First-principles data

LiBe2BS4 (Pc, monoclinic) | DFT-r2SCAN | magnetic moment per atom: 0.00 μB per atom
BeTiO3 (beryllium titanate) (Cmcm, orthorhombic) | DFT-HSE06 | computed electronic band gap: 3.86 eV
Ca2Pt2Ge (Immm, orthorhombic) | DFT-r2SCAN | ΔH_f: -1.00 eV atom⁻¹
K2PtS2 (Immm, orthorhombic) | DFT-r2SCAN | optical permittivity ε_opt: 4.97 | lowest optical phonon frequency: 90 cm^-1 | highest Γ-point phonon frequency including LO–TO splitting: 351 cm^-1 | largest principal refractive index: 2.68 | average Born effective charge of Pt: 0.49 e
RbBaBi (Pnma, orthorhombic) | DFT-HSE06 | ΔH_f: -0.76 eV atom⁻¹
Ba8(BrO3)Br15 (Pm) | r²SCAN+rVV10 | magnetic moment per atom: 0.00 μB per atom
tetragonal lanthanum orthovanadate | DFT-HSE06 | computed smallest direct band-gap energy E_g,dir: 4.61 eV | computed E_g^SOC: 4.58 eV; vs observed: LaVO4 (monoclinic monazite, P21/c): band gap 3.5 eV (powder)
RbCu3Te2 (C2/m, monoclinic) | DFT-HSE06 | computed smallest direct band-gap energy E_g,dir: 1.15 eV
Ba2HgBr6 (Fm-3m) | DFT-r2SCAN | D_calc: 5.42 g cm⁻³ | formation energy with respect to competing phases: 168 meV/atom | E_coh per atom: 3.11 eV atom⁻¹
ScHBrF (Cmc2_1, orthorhombic) | r²SCAN with spin-orbit coupling | r2SCAN spin splitting at the valence band maximum: 1 meV | r2SCAN spin splitting at the conduction band minimum: 0.000 meV | CBM Rashba splitting parameter calculated with r²SCAN: 0.01 eV Å | valence-band-edge valley splitting calculated with r²SCAN: 0.000 meV
IrBeSi (Pnma) | DFT-r2SCAN | TD-DFT reflectivity R at λ = 58.4 nm: 28.7 % | TD-DFT reflectivity R at λ = 30.4 nm: 0.92 % | attenuation length at a wavelength of 58.4 nm from time-dependent DFT: 8.6 nm | attenuation length at a wavelength of 30.4 nm from time-dependent DFT: 22.2 nm
Li4CaSeS2 (R-3m, rhombohedral), temperature: 300, bands: hse06, carriers: holes, doping: 19 | strained cells' stresses (r²SCAN) | longitudinal modulus M passed to AMSET: 91 GPa
zinc-blende aluminium arsenide, carriers: holes | a model fitted to full electron-phonon transport (PBEsol, on bands fitted to HSE06's, with spin-orbit coupling) | maximum p-type power factor (direction-averaged, from a model fitted to full matrix elements): 17 μW/(cm K²)
TiAl (titanium monoaluminide) (Cmcm, orthorhombic) | linear response in PBEsol | electron-phonon coupling constant: 0.56
Ag2YBiS4 (R-3m), temperature: 300, doping: 20 | a relaxation time of 10 fs in r²SCAN with spin-orbit coupling | maximum n-type power factor at 300 K (τ = 10 fs): 2.9 μW/(cm K²) | (S²σ)_max for hole doping (CRTA, τ = 10 fs, T = 300 K): 53.4 μW/(cm K²)
Li2CuN (P6/mmm) | DFT-r2SCAN | D_calc: 3.54 g cm⁻³ | E_coh per atom: 3.29 eV atom⁻¹ | DOS at E_F: 0.044 per eV per atom